## Zr<sub>7</sub>Sc (No. 71), (100) slab, 7.8 Å film
DFT (r2SCAN) results
mean nearest-neighbour distance: 3.003 Å
vertical distance between the film's topmost and bottommost nuclei: 6.195 Å
smallest interatomic separation: 2.930 Å

## Rh<sub>6</sub>ZrGe<sub>4</sub> (No. 187), neutral vacant rhodium site (VRh) (5-fold site), 33-atom cell
DFT-PBEsol results
density of electronic states g(E) within roughly 0.4 eV on either side of the Fermi level: 0.462 states/eV per atom

## Ru3Rh (P63/mmc), Mn substituting for Ru, 1 in 18
hybrid DFT (HSE06) results
substitution energy E<sub>sub</sub>: -0.3 eV

## Pt<sub>3</sub>Zr<sub>5</sub> (No. 193), niobium on the zirconium site (NbZr) (8-fold site), 1 in 20
DFT (r2SCAN) results
cell length a: 8.266 Å
c lattice constant: 5.350 Å
average bond length at the dopant site (8 nearest neighbors): 2.801 Å
per-atom volume change ΔV/V<sub>0</sub>: -0.584 %

## Al<sub>2</sub>W<sub>3</sub>Zr<sub>3</sub>C<sub>4</sub> (No. 156), neutral vacant aluminum site (VAl) (next to 6 Al, 3 W and 3 Zr), 48-atom cell
hybrid DFT (HSE06) results
density of electronic states g(E) within roughly 0.4 eV on either side of the Fermi level: 0.391 states/eV per atom

## Pt<sub>4</sub>SnS<sub>10</sub> (No. 2), rhodium on the platinum site (RhPt) (site 2 of 2), 1 in 8
hybrid DFT (HSE06) results
computed widest band gap in the vicinity of the Fermi level: 1.202 eV
computed energy gap between occupied and unoccupied states: 0.000 eV

## AlFe<sub>2</sub>Ta (No. 123), silicon on the aluminum site (SiAl), 1 in 8
MACE-MPA-0 (machine-learned potential) results
substitution energy E<sub>sub</sub>: -0.2 eV

## ZnHg<sub>2</sub>S<sub>3</sub> (No. 36), (100) slab, 18.1 Å film
HISS results
remark: doubtful: it includes the strain energy of another functional's geometry
specific surface energy: 0.2 J m⁻²

## Ti3RhZn2 (P4mm), (110) surface, 8.8 Å film
DFT (r2SCAN) results
specific surface energy: 1.9 J m⁻²

## GaIn<sub>5</sub>As<sub>3</sub>Sb<sub>3</sub> (No. 156), neutral vacant indium site (VIn) (site 4 of 5), 36-atom cell, from the pure elements
DFT-PBEsol results
E<sub>form</sub>: 3.1 eV

## SmNi2Ge2 (I4/mmm), (100) surface, 8.1 Å film
DFT-PBEsol results
specific surface energy: 1.4 J m⁻²

## chalcopyrite cadmium germanium arsenide
hybrid DFT (HSE06) results
computed widest band gap in the vicinity of the Fermi level: 0.445 eV
computed energy gap between occupied and unoccupied states: 0.445 eV
measured: band gap = 0.53 eV